[PBE] InSc₄N₅ (I4/m): calculated min. direct gap = 1.524 eV
[PBE+U] Ba₃Ta₂VO₉ (P-3m1): E_f = -3.3 eV/atom
[PBE] CrB-type VB: volume per atom = 9 A^3/atom; vs experimental value: volume = 9.16 Å³/atom (295 K, diffraction)
[r²SCAN+D3(BJ)] LiF (I4/mmm): volume per atom = 10 A^3/atom; vs experimental value: LiF (Fm-3m): volume = 8.17 Å³/atom (diffraction)
[PET-OMat-S+D3(BJ) (machine-learned potential)] HfZrS4 (P-3m1): bulk elastic modulus = 42 GPa
[PBE] Ba₂TiNbO₆ (P4/mmm): a-axis lattice constant = 4.085 Å, c-axis lattice parameter = 8.166 Å, crystal density = 6.231 g/cm3, average nearest-neighbor distance = 2.198 Å, shortest Ti–neighbor distance in the first coordination shell = 2.043 Å, largest Ti–ligand distance in the first coordination shell = 2.049 Å
[rigid-ion Morse (force field)] MgZnO₂ (Cm), -2% axial strain in the [100] direction: strain-induced change in total energy = 1.153 meV per atom, σ (uniaxial, tension positive) = -1.504 GPa
[PBE] Pd₂Si (P6₃/mmc), under 3 GPa pressure: density of states within about 0.2 eV of the Fermi energy = 0.455 states/eV per atom
[PBEsol] wurtzite BeTe (P63mc) (remark: without LO-TO splitting): top zone-centre optical mode = 510 cm^-1; vs experimental value: BeTe (F-43m): highest zone-centre phonon = 461 cm⁻¹ (film, Raman scattering)
[LDA] lonsdaleite (C) (P6₃/mmc): GH = 555.1 GPa, Young's modulus E in the Hill approximation = 1190 GPa, elastic stiffness coefficient c11 = 1261 GPa, elastic stiffness coefficient c12 = 106.0 GPa, elastic stiffness coefficient c13 = 14.28 GPa; vs experimental value: C (cubic, Fd-3m): shear modulus = 532.23 GPa (298 K, quasi-isotropic); C (diamond, Fd-3m): Young's modulus = 1200 GPa (natural diamond)
[PBEsol] Co2Ni2PbGe (P3m1): volume per atom = 13 A^3/atom
[PBE] MoCo (R-3m), (0001) biaxial strain, ε∥ = +1.5%, ε⊥ = 0: density of states within about 0.4 eV of the Fermi energy = 1.171 states/eV per atom, highest spin moment of any atom = 1.043 μ_B, strain-induced change in total energy = 10.42 meV per atom, avg. in-plane stress (+ = tension) = 7.829 GPa